Simulation summary

crystal & space group & system & method & remark & result & lab value \\
\hline
tetragonal Ag3 Al4 Cu1 La2 & P-4m2 & $\mathrm{Cu_{Ag}}^{0}$ defect (4-fold site), 40-atom simulation cell, with respect to the elemental phases & DFT-PBEsol & - & formation energy -0.03 eV & - \\
GaAl7N8 & Fmm2 & neutral Al vacancy (site 3 of 4), 48-atom cell, from the pure elements & DFT-HSE06 & doubtful: it includes the strain energy of another functional's geometry & formation energy 9.77 eV & - \\
orthorhombic Al5 Ba1 Pd2 & Immm & - & DFT-PBEsol & - & bulk modulus 77 GPa & - \\
RbLiHgF6 & P312 & - & optB88-vdW & - & density of states within about 0.4 eV of the Fermi level 0.606 states/eV per atom & - \\
Al2CO & I-42d & (110) surface, 4.7 Å film & DFT-r2SCAN & - & ionization energy 4.91 eV & - \\
tetragonal Au1 Ru1 Ta1 (100) surface & I4mm & film 13.2 angstroms in thickness & DFT (LDA) & - & work function 4.43 eV & - \\
wurtzite InP & - & - & DFT-r2SCAN & - & calculated band gap 1.11 eV & InP (P63mc): band gap 1.42 eV (nanostructure, 300 K, photoluminescence) \\
tetragonal Cd1 K2 S4 Sn1 (100) surface & I-42m & film 15.4 angstroms in thickness & DFT (LDA) & - & calculated band gap 2.16 eV & bulk Cd1 K2 S4 Sn1 (monoclinic): band gap 2.2 eV \\
orthorhombic K2 Pd1 S2 (010) surface & Cmc2$_{1}$ & film 11.5 angstroms in thickness & DFT-HSE06 & - & calculated smallest direct gap 1.799 eV & - \\
monoclinic Ge1 Se3 Sr1 & C2/m & - & DFT-PBEsol & - & formation energy -0.92 eV/atom & - \\
hexagonal Ge4 Ni6 Sc1 & P-6m2 & $\mathrm{Bi_{Ge}}$ defect (9-fold site), 1/12 substitution & DFT-r2SCAN & doubtful: the average over energy may be far from the value at the Fermi level itself, and can even change the other way & density of states within about 0.4 eV of the Fermi level 0.509 states/eV per atom & - \\
trigonal Nb1 Si2 & P3$_{1}$12 & $\mathrm{N_{i}}^{0}$ defect, Si-rich environment, 27 atoms per supercell & DFT-r2SCAN & - & formation energy 1.54 eV & - \\
tetragonal Co1 Rh1 (110) surface & P4/mmm & film 9.2 angstroms in thickness & WC & doubtful: it includes the strain energy of another functional's geometry & surface energy 2.65 J/m2 & - \\
Ga3Al2P2As3 & Cm & Si substituting for Al (site 2 of 2), 1 in 6 & mBEEF & - & calculated widest gap near the Fermi level 1.847 eV; calculated gap between filled and empty levels 0.000 eV & - \\
monoclinic Ge4 S1 Sn2 Te5 & Pm & - & MACE-MPA-0 (machine-learned potential) & - & bulk modulus 16 GPa & - \\
orthorhombic Nb5 Si3 & Fmmm & $\mathrm{Sc_{Nb}}$ defect (4-fold site), 1/20 substitution & DFT-HSE06 & - & density of states within about 0.4 eV of the Fermi level 0.270 states/eV per atom & - \\
monoclinic Be2 Cd1 S1 Se2 & Cc & - & MS0 & doubtful: it includes the strain energy of another functional's geometry & energy of mixing from CdBe2S3 and CdBe2Se3 in the Cc structure 6.806 meV/atom & - \\
wurtz-stannite MgCu$_{2}$SiSe$_{4}$ & - & $\mathrm{Re_{Si}}$ defect, 1/4 substitution & PET-OMat-S (machine-learned potential) & - & substitution energy 2.81 eV & - \\
monoclinic In1 S4 Zr2 & P2/m & $\mathrm{Vac_{Zr}}^{0}$ defect (site 1 of 2), calculated in a cell of 28 atoms & DFT-HSE06 & - & density of states within about 0.4 eV of the Fermi level 0.006 states/eV per atom & - \\
1T-HfTe$_{2}$ & - & isolated sheet, 2-layer-thick film & r2SCAN+D3(BJ) & - & work function 4.81 eV & - \\
tetragonal N1 Zr2 & I4$_{1}$/amd & - & DFT-HSE06 & - & density of states within about 0.2 eV of the Fermi level 0.316 states/eV per atom & - \\
trigonal Hf1 Mo1 N1 & P3m1 & $\mathrm{P_{N}}$ defect, 1/9 substitution & DFT-r2SCAN & doubtful & substitution energy 1.05 eV & - \\
cubic Cu3 Mn1 Te4 & P-43m & - & DFT-r2SCAN & - & density of states within about 0.4 eV of the Fermi level 0.590 states/eV per atom; spin polarisation near the Fermi level 15.12 %; largest spin moment on one atom 3.874 μB & - \\
monoclinic N6 Zn1 & C2 & - & DFT-HSE06 & - & lattice constant a 11.16 Å; lattice constant b 5.780 Å; lattice constant c 7.284 Å & - \\